Calculated properties

With SevenNet-0 (machine-learned potential), we obtain for the chromium iron oxide CrFeO3 (space group R3c) (under biaxial strain of +1% in the (0001) plane) a strain energy of 1.680 meV per atom and an average in-plane stress (tensile positive) of 2.573 GPa.
Calculations on 2H-LiNbS2 (space group P63/mmc) (uniaxially strained by -1.2% along [11-20]) with GGA-PBEsol yield a wavenumber of the lowest-lying optical phonon at the Brillouin zone centre (negative if imaginary) of 61.47 cm-1.
With LDA, we obtain for GeWO5 (space group I4mm) (fixed SnWO5 cell) a theoretical direct band gap of 0.809 eV.
With HSE06@PBE, we obtain for a 2D sheet of molybdenum(IV) telluride (MoTe2) a theoretical electronic band gap of 1.68 eV.
With SevenNet-l3i5 (machine-learned potential), we obtain for the Nb-Ru-Co-Cu compound NbRuCo3Cu3 (space group P-4m2) a ΔHf of 0.14 eV atom⁻¹.
Calculations on YGe2InTe5 (space group P3m1) (under biaxial strain of -2% in the (0001) plane) with rev-vdW-DF2 yield a strain energy of 6.296 meV per atom and an average in-plane stress (tensile positive) of -1.678 GPa.
Calculations on the lead strontium titanium oxide PbSrTi2O6 (space group P4mm) (uniaxially strained by -1.5% along [110]) with GGA-PBEsol yield a cell length a of 3.874 Å, a c of 7.972 Å, a density ρ of 6.752 g cm⁻³, an average distance from each atom to its closest neighbor of 2.046 Å, a minimum distance from O to its nearest neighbors of 1.831 Å and a maximum distance from O to its first-shell neighbors of 2.146 Å.
Calculations on the indium aluminum nitride InAl2N3 (space group Immm) with PET-MAD-S 1.6 (machine-learned potential) yield a volume of 9.8 Å³/atom.
Calculations on ordered Mg0.25Cd0.25Zn0.5S (space group P3m1) (under biaxial strain of +0.75% in the (0001) plane) with r²SCAN yield an effective mass of electrons of 0.21 m_0.
Calculations on the barium hafnium tin oxide Ba3Hf2SnO9 (space group P-3m1) with GGA-PBEsol (remark: doubtful) yield a hole eff. mass (directional harmonic avg.) of 1.123 m_0.
With PET-OMAD-S (machine-learned potential), we obtain for the zirconium tungsten carbide ZrWC (space group Ima2) a Voigt–Reuss–Hill shear modulus of 118.6 GPa and a Hill Young's modulus EH of 306.6 GPa.
With GGA-PBE, we obtain for zinc blende gallium mononitride (at 1.5 GPa) a volume of 11.7 Å³/atom. When GaN (P63mc) at ambient pressure is measured, the volume is 11.52 Å³/atom (diffraction).